Simulation summary

| Formula | Symmetry | Case | Functional | Remark | Result | experiment |
|---|---|---|---|---|---|---|
| CuPt2Zn | I-4m2 | - | MS2 | - | density of states within about 0.2 eV of the Fermi energy 0.647 states/eV per atom; mean magnitude of the group velocity on the Fermi surface 4.098 10⁵ m/s | - |
| W3TiC4 | Pmm2 | - | r²SCAN | - | formation energy per atom -0.22 eV/atom | - |
| Al3BN3P | P3m1 | - | HSE06 | - | calculated direct band gap 2.431 eV | - |
| Cs2NaAt3 | P-3m1 | - | PBEsol | - | maximum zone-centre vibrational frequency of the computational cell 120.6 cm^-1 | - |
| CaSn2S3 | P-3m1 | - | MS0 | - | volume per atom 24.6 Å3/atom | - |
| LaAuAgGe2 | I-4m2 | - | PBEsol+SOC | doubtful: it includes the strain energy of another functional's geometry | formation energy per atom -0.60 eV/atom | - |
| In3AlAs3Sb | R3m | - | PBEsol | - | G_VRH 25.06 GPa; Hill-averaged Young's modulus 65.14 GPa; elastic stiffness constant C11 90.16 GPa; elastic stiffness constant C12 38.96 GPa; elastic stiffness constant C13 31.77 GPa; elastic stiffness constant C33 102.4 GPa | - |
| TaPt2S3Se3 | P3m1 | -2.4% uniaxial strain along [1-100], other dimensions held | r2SCAN+D3(BJ) | - | density of states within about 0.2 eV of the Fermi energy 0.231 states/eV per atom; total energy per atom referenced to zero strain 6.141 meV atom⁻¹; applied uniaxial stress (σ > 0 for tension) -4.083 GPa | - |
| Nb2WTiSi4 | Pmm2 | - | HSE06 | - | density of states within about 0.2 eV of the Fermi energy 0.311 states/eV per atom | - |
| MgTiFe4 | F-43m | - | SCAN | doubtful | total magnetic moment per atom 1.27 μB per atom | - |
| AgSr2LaSe4 | P2/m | - | PBEsol | - | directionally averaged hole effective mass (harmonic mean) 0.519 m_e; G_VRH 22.44 GPa; Hill-averaged Young's modulus 58.92 GPa; Poisson's ratio from the Hill-averaged bulk and shear moduli 0.313; aggregate compressional wave velocity VP 3.854 km s⁻¹ | - |
| Hf3Ta3Sn2 | R32 | - | HSE06 | - | formation energy per atom -0.12 eV/atom | - |
| K4ZnSb2 | R-3m | +2% (10-10) biaxial strain | DD-RSH-CAM | - | calculated energy band gap 1.90 eV | - |
| Nb2V2CN3 | P2/m | - | PBEsol | - | Debye temperature from elastic constants 790.1 K | - |
| S | Cmcm | at 8 GPa | HSE06+D3 | - | volume per atom 18.6 Å3/atom | S (Fddd) at ambient pressure: volume = 25.32 Å³/atom (diffraction) |
| Cr2MoVN4 | P3m1 | +0.8% (0001) biaxial strain | HSE06 | - | density of states within about 0.2 eV of the Fermi energy 0.335 states/eV per atom; total energy per atom referenced to zero strain 2.768 meV atom⁻¹; ⟨σ∥⟩ (tension positive) 6.227 GPa | - |
| GaAl4N2P3 | I-4m2 | - | r²SCAN | - | a-axis lattice constant 3.577 Å; cell length c 24.57 Å; calculated density 3.154 g/cm^3; mean nearest-neighbour (NN) spacing 2.120 Å; smallest first-neighbour distance of gallium 2.291 Å; longest Ga–X distance (X = first-shell neighbor) 2.291 Å | - |
| YAl2GaN4 | Pm | - | SevenNet-0 (machine-learned potential) | - | formation energy per atom -1.08 eV/atom | - |
| La2NiP2 | I4/mmm | - | r2SCAN-L | - | density of states within about 0.2 eV of the Fermi energy 0.281 states/eV per atom | - |
| MgCu2Se2 | R-3m | - | PBEsol | - | elastic stiffness constant C33 177.0 GPa; elastic stiffness constant C44 25.48 GPa; Poisson's ratio from the Hill-averaged bulk and shear moduli 0.323; aggregate compressional wave velocity VP 4.513 km s⁻¹; vt (polycrystal) 2.306 km s⁻¹; Debye temperature from elastic constants 295.3 K | - |
| ZrNbTiN3 | P-3m1 | - | HSE06 | doubtful: it includes the strain energy of another functional's geometry | formation energy per atom -1.56 eV/atom | - |
| Cd2MnI5Cl | Cm | - | r2SCAN+rVV10 | - | mean nearest-neighbour (NN) distance of iodine for a coordination number of 3 2.954 Å; mean nearest-neighbour (NN) distance of chlorine for a coordination number of 3 2.678 Å | - |
| BN | P-6m2 | at 3 GPa | HSE06+BSE | - | binding energy Eb of the lowest-energy direct exciton 0.511 eV; energy of the lowest optically active exciton 5.149 eV; n_BSE(589 nm) 2.229 | BN (cubic, F-43m) at ambient pressure: refractive index = 2.12; BN (hexagonal, P63/mmc) at ambient pressure: exciton binding energy = 130 meV, or 0.13 eV |
| MoRuHg | I4mm | - | RPA@r2SCAN | - | formation energy per atom 0.25 eV/atom | - |
| Sr2Pd | Fm-3m | - | N12 | - | formation energy per atom -0.23 eV/atom | - |
| LuSc2AlN4 | R3m | - | PET-OMAD-S (machine-learned potential) | - | formation energy per atom -1.73 eV/atom | - |
| LaPdNiP2 | I-4m2 | - | HSE06 | - | elastic stiffness constant C33 231.0 GPa; elastic stiffness constant C44 87.42 GPa; Poisson's ratio from the Hill-averaged bulk and shear moduli 0.292; aggregate compressional wave velocity VP 5.561 km s⁻¹; vt (polycrystal) 3.014 km s⁻¹; Debye temperature from elastic constants 394.8 K | - |
| SrMgAlNbO6 | F-43m | - | AM05 | - | volume per atom 11.3 Å3/atom | - |
| Ca2LaTaO6 | P21/c | - | TASK | - | calculated direct band gap 5.365 eV | - |
| SeO2 | Aea2 | - | SCAN+rVV10 | - | volume per atom 15.4 Å3/atom | SeO2 (P42/mbc): volume = 14.65 Å³/atom (173 K, diffraction) |
| Ti4Ta4CrMo | P-1 | -2.4% (001) biaxial strain | PET-MAD-S 1.6 (machine-learned potential) | - | total energy per atom referenced to zero strain 13.10 meV atom⁻¹; ⟨σ∥⟩ (tension positive) -5.347 GPa | - |
| Cd5HgSe4Te2 | P3m1 | +1.5% uniaxial strain along [11-20] | HSE06 | - | calculated energy band gap 0.51 eV | - |